First-principles data

compound, space group, case, theory, remark, result, expt.
Hf1 O8 Ti2 W1, Imm2, -, MACE-MPA-0 (machine-learned potential), without LO-TO splitting, maximum zone-center phonon frequency (no LO-TO splitting) 698 cm^-1, -
silver copper sulfide, Cmcm, -2.4% equibiaxial strain in (010), HSE06, "doubtful: the step to a band edge, which was taken from another method's bands, may not hold here", theoretical energy gap 0.78 eV, "unstrained AgCuS (room-temperature orthorhombic (beta), Cmc21): band gap 1.25 eV (powder, 300 K, diffuse reflectance)"
ordered CdSe0.5S0.5, F-43m, -, GGA-PBE, -, relative energy vs. P-4m2 ordering 1.956 meV atom⁻¹, -
willemite-II silicon nitride, -, pressure: 6 GPa, GGA-PBEsol, -, lowest optical phonon frequency at Γ (imaginary shown as negative) 270.7 cm^-1; mean clamped-ion dielectric constant 4.698, Si3N4 (amorphous) at ambient pressure: electronic permittivity 3.8
MgScS2I, I-4m2, -0.75% biaxial strain in the (001) plane, r²SCAN, -, strain along the (001) plane normal 0.776 %, -
ordered Zr0.5Ti0.5TaSi2, Pmm2, [010] axis strained uniaxially by +0.75%, GGA-PBE, -, distance from Zr to its farthest first-shell neighbor 3.120 Å; mean transverse normal strain -0.261 %, -
nickel monosilicide, Cmmm, fixed TiSi cell, rSCAN, -, N(E) within ~0.2 eV of EF 0.665 states/eV per atom; largest atomic spin magnetic moment 0.001 μB, -
S1 Se1 Zr1, P-3m1, -, rev-vdW-DF2, without LO-TO splitting, maximum zone-center phonon frequency (no LO-TO splitting) 320 cm^-1, -
Cd5S3Se2, R3m, -, r2SCAN+rVV10, -, CBM effective mass 0.12 m0, -
Zr2HfCN2, I4/mmm, -, GGA-PBE, -, ΔHf -1.54 eV per atom, -
Co1 Cu1 Mn1 Pd1, Pmm2, -, LDA, -, theoretical energy gap 0.00 eV, -
Hf2 O5 Sr2 Te1, I422, -, GGA-PBEsol, -, CBM effective mass 0.73 m0, -
Ge8S2Se5Te, Pm, -, LDA, -, mh* (harmonic average over directions) 0.404 m0, -
wurtzite lithium chloride, -, strained +4.5% in shear between [0001] and [11-20], GGA-PBEsol, without LO-TO splitting, maximum zone-center phonon frequency (no LO-TO splitting) 374 cm^-1, "LiCl (Fm-3m): highest zone-centre phonon 201 cm⁻¹ (film, far-infrared transmission)"
zincblende cadmium selenide, F-43m, pressure: 8 GPa, r²SCAN, without LO-TO splitting, maximum zone-center phonon frequency (no LO-TO splitting) 201 cm^-1, "CdSe (zincblende, F-43m) at ambient pressure: zone-centre TO phonon 169 cm⁻¹ (300 K)"
Co1 Mo2 Ni1 Si8, P2/m, pressure: 8 GPa, LDA, -, N(E) within ~0.4 eV of EF 0.318 states/eV per atom, -